tetragonal MoSi2: theory against experiment

### Bulk modulus
| source | value | notes |
|---|---|---|
| PBE0 | 233 GPa | calculated |
| optB88-vdW | 194 GPa | calculated |
| revPBE+D3 | 235 GPa | calculated |
| DFT-PBEsol | 219.9 GPa | calculated |
| DFT-PBE | 206 GPa | calculated |
| B3LYP | 198 GPa | calculated |
| LAK | 215 GPa | calculated |
| AM05 | 226 GPa | calculated |
| HSE06+D3 | 252 GPa | calculated |
| HSEsol | 239 GPa | calculated |
| PBE+D3 | 223 GPa | calculated |
| DFT-HSE06 | 230 GPa | calculated |
| DFT-r2SCAN | 220 GPa | calculated |
| DFT (LDA) | 227 GPa | calculated |
| measured | 193.5 GPa | tetragonal, about 96% dense, 6.041 g/cc |
| measured | 210 GPa | - |

### Melting point
| source | value | notes |
|---|---|---|
| PET-MAD corrected by r²SCAN, by thermodynamic integration | 2312 K | calculated |
| measured | 2030 °C, or 2303 K | tetragonal |
| measured | 1980 °C, or 2253 K | - |
| measured | 2020 °C, or 2293 K | - |

### C12
| source | value | notes |
|---|---|---|
| DFT-HSE06 | 123 GPa | calculated |
| DFT-PBE | 112 GPa | calculated |
| r²SCAN0 | 122 GPa | calculated |
| optB86b-vdW | 113 GPa | calculated |
| LAK | 111 GPa | calculated |
| r²SCAN+D3 | 121 GPa | calculated |
| DFT-r2SCAN | 115 GPa | calculated |
| MS2 | 120 GPa | calculated |
| B3LYP | 98.5 GPa | calculated |
| PBE0 | 121 GPa | calculated |
| DFT (LDA) | 126 GPa | calculated |
| DFT-PBEsol | 123 GPa | calculated |
| optB88-vdW | 101 GPa | calculated |
| revPBE | 108 GPa | calculated |
| measured | 104.2 GPa | - |
| measured | 115 GPa | C11b, single crystal, 0 K values |

### Shear modulus
| source | value | notes |
|---|---|---|
| AM05 | 195 GPa | calculated |
| LAK | 192 GPa | calculated |
| r²SCAN+D4 | 201 GPa | calculated |
| r²SCAN+D3 | 204 GPa | calculated |
| OFR2 | 190 GPa | calculated |
| HSE06+D3 | 226 GPa | calculated |
| DFT-PBE | 180 GPa | calculated |
| DFT-r2SCAN | 196 GPa | calculated |
| BEEF-vdW | 183 GPa | calculated |
| PBE0 | 209 GPa | calculated |
| vdW-DF3-opt2 | 182 GPa | calculated |
| DFT-PBEsol | 190 GPa | calculated |
| DFT (LDA) | 194 GPa | calculated |
| DFT-HSE06 | 205 GPa | calculated |
| measured | 162.9 GPa | tetragonal, 298 K, sample density 5.966 g/cm3, about 95% dense |
| measured | 191 GPa | - |

### Lattice constant c
| source | value | notes |
|---|---|---|
| DFT-PBEsol | 7.824 Å | calculated |
| rVV10 | 7.913 Å | calculated |
| r²SCAN-L | 7.829 Å | calculated |
| DFT-PBE | 7.874 Å | calculated |
| HSEsol | 7.768 Å | calculated |
| LAK | 7.848 Å | calculated |
| r²SCAN+D4 | 7.799 Å | calculated |
| DFT-r2SCAN | 7.819 Å | calculated |
| DFT (LDA) | 7.777 Å | calculated |
| DFT-HSE06 | 7.8 Å | calculated |
| B3LYP | 7.87 Å | calculated |
| r²SCAN+rVV10 | 7.81 Å | calculated |
| PBE0 | 7.797 Å | calculated |
| HSE06+D3 | 7.712 Å | calculated |
| measured | 7.846 Å | C11b |
| measured | 7.843 Å | α, tetragonal |

### C33
| source | value | notes |
|---|---|---|
| DFT-PBEsol | 525 GPa | calculated |
| OFR2 | 526 GPa | calculated |
| HSEsol | 576 GPa | calculated |
| revPBE | 484 GPa | calculated |
| r²SCAN0 | 589 GPa | calculated |
| rVV10 | 480 GPa | calculated |
| DFT-r2SCAN | 541 GPa | calculated |
| MS2 | 530 GPa | calculated |
| DFT-HSE06 | 556 GPa | calculated |
| PBE0 | 563 GPa | calculated |
| optB86b-vdW | 495 GPa | calculated |
| DFT-PBE | 494 GPa | calculated |
| DFT (LDA) | 538 GPa | calculated |
| LAK | 535 GPa | calculated |
| measured | 514.5 GPa | - |
| measured | 514 GPa | C11b, single crystal, 0 K values |

### C44
| source | value | notes |
|---|---|---|
| DFT (LDA) | 209 GPa | calculated |
| optB88-vdW | 181 GPa | calculated |
| r²SCAN+D4 | 218 GPa | calculated |
| B3LYP | 190 GPa | calculated |
| PBE0 | 226 GPa | calculated |
| BEEF-vdW | 197 GPa | calculated |
| MS2 | 205 GPa | calculated |
| HSEsol | 230 GPa | calculated |
| DFT-PBE | 194 GPa | calculated |
| HSE06+D3 | 246 GPa | calculated |
| optB86b-vdW | 194 GPa | calculated |
| DFT-PBEsol | 206 GPa | calculated |
| DFT-HSE06 | 222 GPa | calculated |
| DFT-r2SCAN | 213 GPa | calculated |
| measured | 204.2 GPa | - |

### Resistivity at 300 K
| source | value | notes |
|---|---|---|
| phonons alone in r²SCAN, at 300 K | 14.59 μΩ cm | calculated |
| DFT-r2SCAN | 14.59 μΩ cm | calculated |
| DFT-PBEsol | 14.53 μΩ cm | calculated |
| measured | 21.6 μΩ cm | bulk |
| measured | 21 μΩ cm | silicide on bulk Si |

### Thermal expansion at 300 K
| source | value | notes |
|---|---|---|
| DFT-r2SCAN | 6.7 10⁻⁶/K | calculated |
| measured | 8.5 10⁻⁶/K | mean coefficient |
| measured | 8.25 10⁻⁶/K | 293 to 1343 K |
| measured | 8.51 10⁻⁶/K | 298 to 1273 K |
| measured | 8.12 10⁻⁶/K | C11b |

### Formation energy
| source | value | notes |
|---|---|---|
| optB86b-vdW | -0.473 eV/atom | calculated |
| vdW-DF-cx | -0.54 eV/atom | calculated |
| BEEF-vdW, with its ensemble's spread | -0.475 eV/atom | calculated |
| PBE0 | -0.572 eV/atom | calculated |
| revPBE | -0.472 eV/atom | calculated |
| MACE-MPA-0 (a learned potential that was trained on PBE), at its own relaxed structure and not DFT's | -0.507 eV/atom | calculated |
| B3LYP | -0.215 eV/atom | calculated |
| DFT-r2SCAN | -0.471 eV/atom | calculated |
| r²SCAN+D4 | -0.519 eV/atom | calculated |
| the RPA on formation and cohesion (on r²SCAN's orbitals) | -0.44 eV/atom | calculated |
| DFT-PBEsol | -0.604 eV/atom | calculated |
| vdW-DF2 | -0.036 eV/atom | calculated |
| DFT-PBE | -0.494 eV/atom | calculated |
| DFT (LDA) | -0.578 eV/atom | calculated |
| measured | -131.9 kJ/mol, or -0.4557 eV/atom | formation enthalpy, 298 K |
| measured | -134 kJ/mol, or -0.463 eV/atom | formation enthalpy, 298 K |
| measured | -132 kJ/mol, or -0.455 eV/atom | formation enthalpy, 298 K, Knudsen effusion |